Q: What does rev-vdW-DF2 give for Zr3SSe2Te3 [P3m1]?
A: The formation energy is -1.19 eV/atom.

Task: estimate the HSE12s result for In2Pd [I4/mcm].
Answer: lowest optical phonon at the zone centre (negative if imaginary) 77.43 cm⁻¹

Task: estimate the DFT-LDA result for SnGe [P63mc].
Answer: volume 27.6 Å³/atom

Q: What does DFT (PBEsol) give for Pt7Co [Fm-3m] (spins alternating (111) planes) (remark: doubtful)?
A: The energy relative to the ferromagnetic start is 69.52 meV per Co atom.

Q: What does HSE06 hybrid DFT give for Hg4BeTe5 [I-4] (+2.4% biaxial strain in the (001) plane)?
A: The theoretical smallest direct gap is 0.481 eV.

Task: estimate the rVV10 result for C10ZnMn2O10 [P-1] (remark: without LO-TO splitting).
Answer: highest zone-center phonon frequency 2047 cm-1

Task: estimate the SevenNet-0+D3(BJ) (machine-learned potential) result for CH4N2O [P4/nmm].
Answer: bulk modulus 22 GPa

Task: estimate the PBEsol+SOC result for Ta2NbSiC4 [P3m1].
Answer: density of states within about 0.2 eV of the Fermi level 0.390 states/eV per atom

Task: estimate the DFT (PBEsol) result for CdAu3 [I4/mmm].
Answer: volume 17.5 Å³/atom
Experiment gives CdAu3 (P4/mmm) a volume of 17.46 Å³/atom (diffraction).

Task: estimate the r2SCAN meta-GGA result for Hf3Sr4O10 [I4/mmm] (+1% biaxial strain in the (110) plane, other dimensions held).
Answer: hole mass (harmonic mean over directions) 1.390 m_e, energy relative to the unstrained cell 2.967 meV/atom and mean in-plane stress, positive in tension 3.497 GPa

Task: estimate the r2SCAN meta-GGA result for Mg6S5Te [R3].
Answer: mean electron effective mass 0.27 m_e

Q: What does revTPSS give for YIr2Si2 [P4/nmm] (+2.4% uniaxial strain along [001])?
A: The theoretical band gap is 0.00 eV.
When unstrained YIr2Si2 (P4/nmm) is measured, the band gap is 0 eV (a metal, no gap).